DFT results

Within HSE, Cs2AgBiCl6 double perovskite in Fm-3m (-0.75% biaxial strain in the (001) plane) is found to have a volume of 32.1 Å3/atom. Experimentally, unstrained Cs2AgBiCl6 (Fm-3m) has a volume of 31.43 Å³/atom (293 K, diffraction). Within r²SCAN, Bi2Se2Te in R3m (remark: doubtful: it includes the strain energy of another functional's geometry) is found to have a structural energy difference relative to the Pm form of -28.74 meV per atom. YCrPd₆ in No. 123 was studied in GGA-PBEsol (remark: not the ground state), where its DOS within ~0.2 eV of EF equals 1.064 states/eV per atom, its spin polarisation near the Fermi level equals 45.35 %, its largest local spin magnetic moment μ_spin equals 2.838 μB, its E_MAE (easy axis > 0) equals -0.002 meV per atom, its volumetric magnetocrystalline anisotropy Kmc (positive for easy axis, negative for easy plane) equals -0.023 MJ/m³ and its local orbital moment on the most magnetic species equals 0.016 μB. Ag₃BiSe₄ in No. 121 (+2.4% biaxial strain in (001), no Poisson relaxation) was studied in r²SCAN, where its DOS within ~0.2 eV of EF equals 0.564 states/eV per atom, its energy relative to the unstrained structure equals 9.770 meV per atom and its mean in-plane stress σ∥ (positive = tensile) equals 2.189 GPa. Within HSE, Li4CuBr5 in R3m is found to have a calculated minimum vertical band gap of 3.373 eV. Within MACE-MPA-0 (machine-learned potential), Ga₂Al₂B₃P₇ in No. 160 is found to have a G_VRH of 45.56 GPa, a VRH Young's modulus of 118.7 GPa, a C11 of 156.9 GPa, a C12 of 70.86 GPa, a C13 of 58.06 GPa and a C33 of 217.3 GPa. Within r²SCAN, Ag₃Cu₂NiIn₂ in No. 160 is found to have a density ρ of 9.598 g cm⁻³, a nearest-neighbor distance averaged over all atoms of 2.629 Å, a unit cell dimension a of 4.472 Å, a cell parameter along the c axis of 22.15 Å and an average distance from the In site to its first coordination shell of 2.891 Å. Mn₄N in No. 221 (uniaxially strained by +1.6% along [111]) was studied in HSE (remark: doubtful), where its volume equals 13.6 Å3/atom. In experiments on unstrained Mn4N (Pm-3m), the volume is 11.57 Å³/atom (diffraction). Within LDA, SrCd₄Ge₃ in No. 123 is found to have a DOS within ~0.2 eV of EF of 0.235 states/eV per atom. Sn₂Pb₂SeTe₃ in No. 12 was studied in PET-MAD-S 1.6 (machine-learned potential), where its bulk modulus B equals 40 GPa. C₆H₁₀O₃ in No. 145 (external pressure of 8 GPa) was studied in PET-OMat-S+D3(BJ) (machine-learned potential) (remark: without LO-TO splitting), where its top zone-centre optical mode equals 3240 cm⁻¹. Within SCAN+rVV10, Ti3Ru2Cu in P-3m1 (on the lattice of Ti3Co2Cu) is found to have a calculated energy band gap of 0.00 eV. ordered In₀.₅Sc₀.₅N in No. 164 was studied in RPA@r2SCAN (remark: doubtful: it includes the strain energy of another functional's geometry), where its E_f equals -0.92 eV per atom. YCu₃P₂ in No. 164 was studied in HSE, where its C33 equals 167.6 GPa, its C44 equals 39.01 GPa, its VRH Poisson's ratio equals 0.346, its longitudinal acoustic velocity (polycrystalline average) equals 5.147 km s⁻¹, its speed of sound (shear waves, polycrystal) equals 2.496 km s⁻¹ and its θD from elastic constants equals 338.0 K. Within LDA, MnNi₆Hg in No. 123 is found to have a DOS within ~0.2 eV of EF of 1.474 states/eV per atom, a spin polarisation near the Fermi level of 1.34 % and a largest local spin magnetic moment μ_spin of 2.487 μB. Within r²SCAN, MoPt2 in Immm (+2% biaxial strain in the (010) plane, other dimensions held) is found to have a DOS within ~0.2 eV of EF of 0.621 states/eV per atom, a mean Fermi speed of 5.226 10⁵ m/s, an energy relative to the unstrained structure of 22.76 meV per atom and a mean in-plane stress σ∥ (positive = tensile) of 11.43 GPa. Within HSE06@PBE, GeSi13 in Cm (-0.8% uniaxial strain along [010]) is found to have a calculated minimum vertical band gap of 1.282 eV. U3O8 in Cmmm (+0.75% biaxial strain in the (010) plane) was studied in GGA-PBEsol, where its magnetic moment equals 0.18 μB/atom. Within rVV10, C10H5ClF2P2OS in P-1 (remark: doubtful) is found to have an average electron effective mass of 4.26 m₀. Within r²SCAN, Au₆ZnGa in No. 65 (shear strain of +2.25% between the [010] and [100] directions) is found to have a DOS within ~0.2 eV of EF of 0.274 states/eV per atom, an energy relative to the unstrained structure of 0.901 meV per atom and a shear stress σs of 0.751 GPa. Within r²SCAN, Nb₂Mn in No. 139 is found to have a volume of 15.6 Å3/atom. Within LDA, Al₃SbO₇ in No. 160 is found to have an average electron effective mass of 0.47 m₀. Within PET-MAD-S 1.6 (machine-learned potential), Ag₂Ga₂Se₃S in No. 42 is found to have a softest optical mode frequency at q = 0 (negative if unstable) of -57.68 cm⁻¹. FePt₆Ni in No. 123 was studied in PBEsol+DMFT, where its maximum PM-phase persistent d-shell moment equals 2.927 μB and its maximum instantaneous local moment of a d shell equals 3.084 μB. InC₄Se₂F₂ in No. 2 was studied in rMS-RPBEl, where its DOS within ~0.4 eV of EF equals 0.088 states/eV per atom. Within PET-OMat-S+D3(BJ) (machine-learned potential), NaBaZnSb in F-43m is found to have a longitudinal acoustic velocity (polycrystalline average) of 2.978 km s⁻¹, a speed of sound (shear waves, polycrystal) of 1.561 km s⁻¹ and a θD from elastic constants of 166.5 K. Within r²SCAN, In₂Al₆Sb₅As₃ in No. 156 ((0001) biaxial strain, ε = -1%) is found to have a unit cell dimension a of 4.254 Å, a cell parameter along the c axis of 28.48 Å, a density ρ of 4.557 g cm⁻³, a nearest-neighbor distance averaged over all atoms of 2.585 Å, a shortest As–X distance (X in the first shell) of 2.459 Å and a longest center-to-vertex distance in the As coordination polyhedron of 2.659 Å. FeCo₁₅Ni₄ in No. 123 was studied in MEAM (force field), where its softest optical mode frequency at q = 0 (negative if unstable) equals 66.56 cm⁻¹. Within GGA-PBEsol, ordered PbS₀.₇₅Te₀.₂₅ in No. 12 (remark: doubtful) is found to have an average electron effective mass of 0.12 m₀. C₂H₃N in No. 14 (external pressure of 6 GPa) was studied in HSE06+D3(BJ), where its volume equals 7.7 Å3/atom. When C2H3N (P21/c) at ambient pressure is measured, the volume is 11.06 Å³/atom (201 K, diffraction). Cs₂Rb₂AgAuP₂ in No. 5 (shear strain of +3.6% between the [010] and [100] directions) was studied in PBEsol+D3(BJ), where its calculated energy band gap equals 0.96 eV. Ca7Bi3O2 in I4/mmm (+2.4% biaxial strain in the (001) plane) was studied in HSE, where its volume equals 25.8 Å3/atom.